Compound  Symmetry  System  Method  Remark  Result  experiment
Gd2W2O7  I4_1/a, #88  -  r2SCAN+U  without LO-TO splitting  highest-frequency Γ mode without LO–TO splitting 748 cm^-1  -
BaAg2SnSe4  I222, #23  n-type conduction  HSE06 + spin-orbit coupling  -  thermoelectric power (TEP) at 600 K with doping of 1e+18 per cubic centimetre -426 μV/K; thermoelectric power (TEP) at 600 K with doping of 1e+19 per cubic centimetre -236 μV/K; thermoelectric power (TEP) at 600 K with doping of 1e+20 per cubic centimetre -103 μV/K; thermoelectric power (TEP) at 600 K with doping of 1e+21 per cubic centimetre -68 μV/K  -
copper(II) tetracyanonickelate (CuNi(CN)4)  Cmcm, #63  -  r2SCAN+rVV10  without LO-TO splitting  highest-frequency Γ mode without LO–TO splitting 2267 cm^-1  highest zone-centre phonon = 2209 cm⁻¹ (powder, 295 K, Raman)
Na2Fe(SO4)F3  P2_1/m, #11  -  r2SCAN+U  without LO-TO splitting  highest-frequency Γ mode without LO–TO splitting 1225 cm^-1  -
Hf3Ir5B2  P4/mbm, #127  hole carriers  HSE06 + spin-orbit coupling  -  peak relaxation-time-normalized power factor at 300 K 0.00018 ×10¹⁰ W/(m K² s)  -
Ga4SnS7  Pc, #7  -  DFT-r2SCAN  -  optical permittivity ε_opt 5.55; ionic permittivity 8.40; refraction index 2.36; Δn 0.111; electronic zero-frequency reflectivity R(0) 0.163; electronic contribution to the polarizability 40.5 Å³ per formula unit  -
high-pressure clinoenstatite (MgSiO3)  C2/c  electrons  r2SCAN + spin-orbit coupling  -  thermoelectric power (TEP) at 600 K with doping of 1e+18 per cubic centimetre -474 μV/K; thermoelectric power (TEP) at 600 K with doping of 1e+19 per cubic centimetre -279 μV/K; thermoelectric power (TEP) at 600 K with doping of 1e+20 per cubic centimetre -110 μV/K  -
La2SiO5  C2/c  holes  r2SCAN + spin-orbit coupling  -  thermoelectric power (TEP) at 300 K with doping of 1e+18 per cubic centimetre 645 μV/K; thermoelectric power (TEP) at 300 K with doping of 1e+19 per cubic centimetre 447 μV/K; thermoelectric power (TEP) at 300 K with doping of 1e+20 per cubic centimetre 253 μV/K; thermoelectric power (TEP) at 300 K with doping of 1e+21 per cubic centimetre 77 μV/K  -